First-principles data

DFT-r2SCAN predicts that the LaNiS$_{3}$Sc (0 1 0) surface (space group P2$_{1}$/m) (film 3.7 angstroms in thickness) has an IP of 4.1 eV.

DFT-HSE06 predicts that a slab cut parallel to the (11$\bar{2}$0) plane of CoCuH$_{6}$K$_{2}$ (about 11 Å thick, orientation given in the ordered crystal's axes, with chlorine in place of the outermost hydrogen) has an IP of 6.2 eV.

DFT-PBEsol predicts that the (110) surface of NaAgC2 (space group P4/mmm) (7.9 Å film) has an IP of 5.4 eV.

DFT-HSE06 predicts that the GeMg$_{2}$N$_{4}$Si (1 1 0) surface (space group Pmn2$_{1}$) (film 8.4 angstroms in thickness) has an IP of 5.1 eV.

DFT-HSE06 gives the Cd$_{2}$Mg$_{2}$S$_{5}$Zn (0 1 0) surface (space group Cm) (film 6.0 angstroms in thickness) an IP of 6.7 eV.

DFT-PBEsol gives the CrN$_{3}$Sr$_{2}$ (0 0 1) surface (space group P$\bar{1}$) (film 6.0 angstroms in thickness) an IP of 3.4 eV.

DFT (LDA) predicts that a two-dimensional (2D) nanosheet of ScSe$_{2}$ (space group P$\bar{1}$) (1L) has an IP of 6.3 eV.

DFT-r2SCAN gives the (010) surface of CoPTe (space group Pca21) (11.6 Å film) an IP of 5.1 eV.

DFT-r2SCAN gives a slab cut parallel to the (100) plane of Al$_{2}$SrTe$_{4}$ (about 12 Å thick, orientation given in the ordered crystal's axes, with selenium in place of the outermost tellurium) an IP of 5.8 eV.

DFT-HSE06 gives a sheet of 14H-PbI2 (space group P3m1) (1 layer) an IP of 6.9 eV.

DFT-PBEsol gives the Ag$_{2}$SeSiTe$_{2}$ (0 1 0) surface (space group Cmc2$_{1}$) (film 7.4 angstroms in thickness) an IP of 5.1 eV.

HISS+SOC gives the (110) surface of ZrAuGa (space group F-43m) (8.8 Å film) an IP of 4.0 eV.

DFT-r2SCAN gives a two-dimensional (2D) nanosheet of CrCu$_{2}$Se$_{4}$ (space group I$\bar{4}$2m) (1L) an IP of 5.1 eV.

HSE06+D3 gives a two-dimensional (2D) nanosheet of zirconium disulphide (space group R$\bar{3}$m) (4 ML) an IP of 7.1 eV. In experiments on ZrS2 (P-3m1), the ionisation energy is 6.9 eV (single crystal, (001) face, photoemission threshold).

DFT (LDA) gives the (11-20) surface of Al5As2Sb3 (space group R3m) (6.3 Å film) an IP of 5.2 eV.

DFT (LDA) gives the (110) surface of MgBeSe2 (space group I-42d) (8.0 Å film) an IP of 6.3 eV.

HSEsol gives the (100) surface of Pb2SnS3 (space group Pmmn) (12.4 Å film) an IP of 4.7 eV.

HISS predicts that a two-dimensional (2D) nanosheet of Br$_{2}$S$_{2}$Zr has an IP of 7.2 eV.

DFT-r2SCAN predicts that the La$_{6}$PtSe$_{5}$ (0 1 0) surface (space group C2/m) (film 6.4 angstroms in thickness) has an IP of 2.7 eV.

BLYP predicts that the Al$_{3}$As$_{2}$P (1 0 0) surface (space group I$\bar{4}$m2) (film 6.0 angstroms in thickness) has an IP of 5.0 eV.

r2SCAN+D3(BJ) predicts that a sheet of InGa2Te3 (space group Cm) (1 layer) has an IP of 5.3 eV.

sX-LDA predicts that the Cd$_{2}$HgS$_{2}$Te (1 0 0) surface (space group I$\bar{4}$m2) (film 8.6 angstroms in thickness) has an IP of 5.8 eV.

rev-vdW-DF2 predicts that the Ge$_{6}$Se$_{5}$Te (0 1 0) surface (space group Cm) (film 17.8 angstroms in thickness) has an IP of 5.0 eV.

DFT (LDA) predicts that the (11-20) surface of CaAg2S2 (space group P-3m1) (4.1 Å film) has an IP of 5.0 eV.